Computed values

Q: What does r²SCAN give for NiAg2Cu2Ir2 (space group P1) (P1 ordering, 46% unlike pairs)?
A: The density of states within about 0.4 eV of the Fermi level is 0.806 states/eV per atom and the energy relative to the Cm order with 82% unlike pairs is -107.3 meV/atom.

Task: estimate the r²SCAN result for Nb2WMo4 (space group Fmm2) (at 4 GPa).
Answer: lattice constant a 3.174 Å, lattice constant b 4.499 Å, lattice constant c 31.43 Å, density 11.15 g/cm³, mean distance to the nearest neighbour 2.725 Å and shortest distance from W to its first shell of neighbours 2.710 Å

Q: What does HSE06 give for Ru2Mo2Si3Ge (space group P4mm)?
A: The formation energy is -0.3 eV per atom.

Q: What does HSE06 give for La4O3 (space group I4/mmm) (+1% equibiaxial strain in (001))?
A: The density of states within about 0.2 eV of the Fermi level is 0.511 states/eV per atom.

Task: estimate the r²SCAN result for V2Mn2C3 (space group C2/m).
Answer: calculated band gap 0.0 eV

Q: What does MACE-MPA-0 (machine-learned potential) give for Nb3VC3 (space group R3m)?
A: The lowest optical phonon at the zone centre (negative if imaginary) is 88.43 cm⁻¹.

Task: estimate the r²SCAN result for Sc2RePt3Si4 (space group P-4m2).
Answer: formation energy -0.9 eV per atom

Q: What does HSE06 give for ordered Sn0.25Ge0.125Si0.625 (space group Amm2)?
A: The volume is 24 Å³ per atom.

Q: What does PET-MAD-S 1.6 (machine-learned potential) give for CsMgBiBr6 (space group P-31c)?
A: The lowest optical phonon at the zone centre (negative if imaginary) is 17.68 cm⁻¹.

Q: What does AM05 give for Ni3Fe (space group Pmmn)?
A: The density of states within about 0.2 eV of the Fermi level is 0.891 states/eV per atom, the spin polarisation near the Fermi level is -60.38 % and the largest spin moment on one atom is 2.703 μB.
Experiment gives Ni3Fe (Pm-3m) an ordered moment of 2.75 μB (for Fe, neutron diffraction).

Q: What does LDA give for AgCu5Sn2 (space group Pmm2)?
A: The density of states within about 0.2 eV of the Fermi level is 0.251 states/eV per atom.

Task: estimate the r²SCAN result for Rb2K2CdBi2 (space group R-3m).
Answer: hole mass (harmonic mean over directions) 1.292 m_e

Task: estimate the r²SCAN result for CuAl (space group Pm-3m).
Answer: density of states within about 0.2 eV of the Fermi level 0.288 states/eV per atom, mean Fermi velocity 8.702 10⁵ m/s and energy relative to the Cmcm structure 14.36 meV/atom

Task: estimate the r²SCAN result for Ti2TaAl3 (space group Cmmm) (ε = -3.6% along [100], all other strain components zero).
Answer: reflectance at 589 nm 50.29 %, refractive index at 589 nm 2.910, extinction coefficient at 589 nm 2.851, refractive index at 193 nm 2.121 and extinction coefficient at 193 nm 2.256

Q: What does MACE-MPA-0 (machine-learned potential) give for Ba5YN6 (space group C2/m)?
A: The lowest optical phonon at the zone centre (negative if imaginary) is 32.47 cm⁻¹.

Q: What does r²SCAN give for Cd3Sn2S3Te2 (space group R3m)?
A: The calculated band gap is 0.0 eV.

Q: What does WC give for Pb2HgTe2Cl2 (space group C2/m)?
A: The calculated smallest direct gap is 1.253 eV.

Q: What does PBEsol give for Sc2Rh4ZnAl (space group R-3m) (remark: without LO-TO splitting)?
A: The highest zone-center phonon frequency is 300 cm⁻¹.

Task: estimate the HSE06 result for TiTa4Mn5 (space group P4/mmm).
Answer: lowest optical phonon at the zone centre (negative if imaginary) 58.01 cm⁻¹

Q: What does PBEsol give for Cr3Ti4 (space group I4/mmm)?
A: The formation energy is 0.1 eV per atom.

Q: What does PBEsol+DMFT give for V6CuTeSe (space group P-6)?
A: The largest lasting moment of a d shell in the paramagnet is 0.368 μB, the largest instantaneous moment of a d shell is 1.982 μB and the mass enhancement of the quasiparticles is 1.424.

Task: estimate the PET-OMat-S (machine-learned potential) result for AlB3P3As (space group Cm).
Answer: elastic Debye temperature 703.6 K

Task: estimate the LDA result for double perovskite MgLa2GeO6.
Answer: volume 11 Å³ per atom

Q: What does r²SCAN give for PtCo3B2 (space group Fmm2)?
A: The calculated band gap is 0.0 eV.